First-principles data

crystal  space group  system  measured  theory  remark  result
cadmium dichloride  #166  based on the r²SCAN-rVV10 crystal structure  formation enthalpy = -93 kcal/mol (291 K)  RPA  -  formation enthalpy -1.3 eV atom⁻¹
FeSi-type OsSi  P213  -  formation enthalpy = -65.2 kJ/mol (298 K)  DFT-r2SCAN  -  formation enthalpy -0.4 eV atom⁻¹
Na6Si3OS8  #14  using the r²SCAN-relaxed structure  -  LAK  -  calculated lowest direct bandgap 4.35 eV
LiNbO3-type lithium metatantalate  -  -  volume = 10.56 Å³/atom (diffraction)  revPBE+D3  -  atomic volume 11 Å³ per atom
Pb7O4(BO3)Br3  C2/c  -  volume = 21.17 Å³/atom (293 K, diffraction)  BLYP  it relaxed far from the starting structure  atomic volume 26 Å³ per atom
titanium(II) bromide  #164  -  -  B3LYP  it relaxed far from the starting structure  atomic volume 48 Å³ per atom
aluminium arsenide  -  using the r²SCAN-relaxed structure  smallest direct gap = 3.14 eV (zincblende, 300 K, transmission)  r2SCAN0  -  calculated lowest direct bandgap 3.86 eV
Ba3Zr2S7  P42/mnm  on the r2SCAN+rVV10 structure  band gap = 1.28 eV (single crystal, 295 K, photoluminescence peak)  an optimally tuned hybrid with spin-orbit coupling  -  calculated band-gap energy 1.9 eV
K2Si4O9  P63/m  -  a = 6.612, c = 9.51 Å (diffraction)  rVV10  -  lattice parameter along the a axis 6.655 Å; cell parameter along the c axis 9.629 Å
matlockite-type strontium fluoride chloride  -  -  a = 4.126, c = 6.958 Å  vdW-DF-cx  -  lattice parameter along the a axis 4.099 Å; cell parameter along the c axis 6.938 Å
NaBa2Cu3S5  C2/m  on the r2SCAN structure  -  mBJ  -  calculated band-gap energy 1.0 eV
double perovskite barium magnesium tungstate  -  -  highest zone-centre phonon = 817 cm⁻¹ (ordered perovskite, nu1 mode of WO6 octahedron, Raman)  BLYP  without LO-TO splitting  ω_max(Γ) 753 cm-1
BaIn2O4  P21/c  -  band gap = 2.8 eV (monoclinic, powder, diffuse reflectance)  DFT-r2SCAN  -  calculated lowest direct bandgap 1.86 eV
Li3NiCoMnO6  #5  -  -  r2SCAN+D4  -  spin moment at the Ni site 1.60 Bohr magnetons; spin moment at the Mn site 2.54 Bohr magnetons
Be4B  P4/nmm  -  bulk modulus = 123 GPa (298 K, adiabatic)  r2SCANh  -  B_0 141 GPa
tungsten tetrachloride oxide  #79  -  a = 8.48, c = 3.99 Å  DFT-r2SCAN  -  cell parameter along the c axis 3.922 Å
spinel cobalt(II,III) sulfide  -  -  -  BLYP  in its own antiferromagnetic order  total magnetic moment per atom 0.0 μ_B/atom
IrO2  P42/mnm  -  -  RPBE  -  total magnetic moment per atom 0.0 μ_B/atom
KAl3(SO4)2(OH)6  #166  -  formation enthalpy = -5169.7 kJ/mol (298.15 K)  rev-vdW-DF2  -  formation enthalpy -1.9 eV atom⁻¹
Co3Al2Si3O12  Ia-3d  -  -  HSEsol  -  B_0 194 GPa
BaDy2CuO5  Pnma  -  -  HSEsol  4f moments left out  spin moment at the Cu site 0.70 Bohr magnetons
BaSnS2  P21/c  on the r2SCAN+rVV10 structure  band gap = 2.4 eV (monoclinic)  G0W0 from HSE06  -  calculated lowest direct bandgap 3.07 eV
sodium bromate  #198  -  shear modulus = 16.68 GPa (cubic, single crystal, 298 K, Hill average of single-crystal constants, adiabatic, ultrasonic pulse), Poisson's ratio = 0.265 (cubic, single crystal, 298 K, Hill average of single-crystal constants, adiabatic, ultrasonic pulse), C11 = 57.3 GPa (single crystal), C12 = 17 GPa (single crystal, 298 K, ultrasonic)  rev-vdW-DF2  -  isotropic shear modulus 18.9 GPa; E_iso 47.3 GPa; ν (polycrystalline) 0.249; elastic stiffness coefficient c11 61.4 GPa; elastic stiffness coefficient c12 16.5 GPa; elastic stiffness coefficient c13 16.5 GPa
MgIn2S4  Imma  -  -  PET-OMat, Reuss's bound at 300 K, on a structure that the potential relaxed and DFT didn't  -  B_0 61 GPa